{"compound": "Sr2Ca2AsS2Cl", "space_group": "#44", "method": "PBEsol", "remark": "without LO-TO splitting", "top optical phonon [cm-1]": 234}
{"compound": "TiTaGaC", "space_group": "P-3m1", "system": "+3% biaxial strain in the (0001) plane", "method": "MACE-MPA-0 (machine-learned potential)", "remark": "without LO-TO splitting", "top optical phonon [cm-1]": 553}
{"compound": "In3Ga5N8", "space_group": "#156", "method": "PBEsol", "remark": "without LO-TO splitting", "top optical phonon [cm-1]": 706}
{"compound": "NbW2C", "space_group": "#63", "method": "HSE06", "remark": "without LO-TO splitting", "top optical phonon [cm-1]": 535}
{"compound": "K2ZnGeCl6", "space_group": "#146", "method": "r2SCAN", "remark": "without LO-TO splitting", "top optical phonon [cm-1]": 347}
{"compound": "LaAuO", "space_group": "P4/nmm", "method": "r2SCAN", "remark": "without LO-TO splitting", "top optical phonon [cm-1]": 438}
{"compound": "HfZr2S2Se4", "space_group": "P3m1", "system": "+0.75% biaxial strain in the (0001) plane", "method": "r²SCAN+D3(BJ)", "remark": "without LO-TO splitting", "top optical phonon [cm-1]": 317}
{"compound": "Ba4P2ClBr", "space_group": "#10", "method": "r²SCAN+D3(BJ)-ATM", "remark": "without LO-TO splitting", "top optical phonon [cm-1]": 238}
{"compound": "MgP2", "space_group": "I4122", "method": "PBEsol", "remark": "without LO-TO splitting", "top optical phonon [cm-1]": 425}
{"compound": "CaInVF6", "space_group": "#149", "method": "r2SCAN", "remark": "without LO-TO splitting", "top optical phonon [cm-1]": 500}
{"compound": "Ti2CuPb", "space_group": "#123", "method": "HSE12s", "remark": "without LO-TO splitting", "top optical phonon [cm-1]": 274}
{"compound": "alpha-ThSi2-type lanthanum digermanide", "method": "HSEsol", "remark": "without LO-TO splitting", "top optical phonon [cm-1]": 226}
{"compound": "NbMo2Si6", "space_group": "C222", "system": "+2% biaxial strain in the (001) plane, other dimensions held", "method": "r2SCAN", "remark": "without LO-TO splitting", "top optical phonon [cm-1]": 410}
{"compound": "Al4SiGe3O14", "space_group": "R-3m", "method": "MACE-MPA-0 (machine-learned potential)", "remark": "without LO-TO splitting", "top optical phonon [cm-1]": 971}
{"compound": "AuCd5", "space_group": "#189", "method": "PET-OMat-S (machine-learned potential)", "remark": "doubtful: it relaxed to a cell whose proportions differ from the given one's by over 8%; without LO-TO splitting", "top optical phonon [cm-1]": 126}
{"compound": "zincblende magnesium selenide", "method": "LDA", "remark": "without LO-TO splitting", "top optical phonon [cm-1]": 279}
{"compound": "copper indium selenide", "space_group": "#156", "lab value": "CuInSe2 (I-42d): highest zone-centre phonon 212 cm⁻¹ (unpolarised far-infrared reflectivity)", "method": "LDA", "remark": "without LO-TO splitting", "top optical phonon [cm-1]": 233}
{"compound": "CdAlNO", "space_group": "#26", "system": "on the lattice of ZnAlNO", "method": "r²SCAN+D3(BJ)-ATM", "remark": "without LO-TO splitting", "top optical phonon [cm-1]": 941}
{"compound": "TiRhCoZn", "space_group": "#216", "system": "at 20 GPa", "method": "HSE06", "remark": "without LO-TO splitting", "top optical phonon [cm-1]": 300}
{"compound": "HfZr3Ag2", "space_group": "#99", "method": "PET-OMAD-S (machine-learned potential)", "remark": "without LO-TO splitting", "top optical phonon [cm-1]": 197}
{"compound": "In4NSb3", "space_group": "#38", "method": "PBEsol", "remark": "without LO-TO splitting", "top optical phonon [cm-1]": 438}
{"compound": "LiGaGe-type lithium zinc antimonide", "method": "PBEsol", "remark": "without LO-TO splitting", "top optical phonon [cm-1]": 258}
{"compound": "L12 ScIr3", "space_group": "#221", "method": "r2SCAN", "remark": "without LO-TO splitting", "top optical phonon [cm-1]": 261}
{"compound": "SrRu2O6", "space_group": "#162", "system": "-3% biaxial strain in the (0001) plane", "lab value": "unstrained SrRu2O6 (layered hexagonal, Ru honeycomb, P-31m): highest zone-centre phonon 632.5 cm⁻¹ (powder, 300 K, polarized Raman)", "method": "PET-MAD-S 1.6+D3(BJ) (machine-learned potential)", "remark": "without LO-TO splitting", "top optical phonon [cm-1]": 641}